First-principles data

[DFT-HSE06] Li8AsCl5 in C2/m: computed lowest direct bandgap = 4.01 eV, computed SOC-corrected band gap = 3.94 eV
[DFT-HSE06] LiF in Fm-3m: computed lowest direct bandgap = 11.79 eV [experiment: band gap 14.0 eV (approximate value)]
[DFT-HSE06] 2H beta-CuSCN: computed lowest direct bandgap = 3.64 eV [experiment: CuSCN (rhombohedral beta-CuSCN, R3m): smallest direct gap 3.84 eV (film, UV-vis absorption)]
[HSE06+D3] Sn2MoO4 in P42/m: computed lowest direct bandgap = 1.33 eV, density ρ = 6.36 g/cm³
[DFT-r2SCAN] Sr2Mg3O5 in Pmmn: computed lowest direct bandgap = 3.94 eV
[DFT-HSE06] VO2F in P1: computed lowest direct bandgap = 3.50 eV
[DFT-HSE06] Mg2Si2Te5S in P2: computed lowest direct bandgap = 1.75 eV, computed SOC-corrected band gap = 1.70 eV
[DFT-HSE06] Pb2ScOsO6 in C2/m: computed lowest direct bandgap = 2.15 eV
[r²SCAN+rVV10] HfMoO5 in P4/nmm: computed lowest direct bandgap = 1.52 eV
[r²SCAN+U] Ni3TiO5 in P3: computed lowest direct bandgap = 2.34 eV
[DFT-HSE06] LaIr2O6 in P-31m: computed lowest direct bandgap = 0.81 eV
[DFT-HSE06] ScAlCO in R-3m: computed lowest direct bandgap = 2.43 eV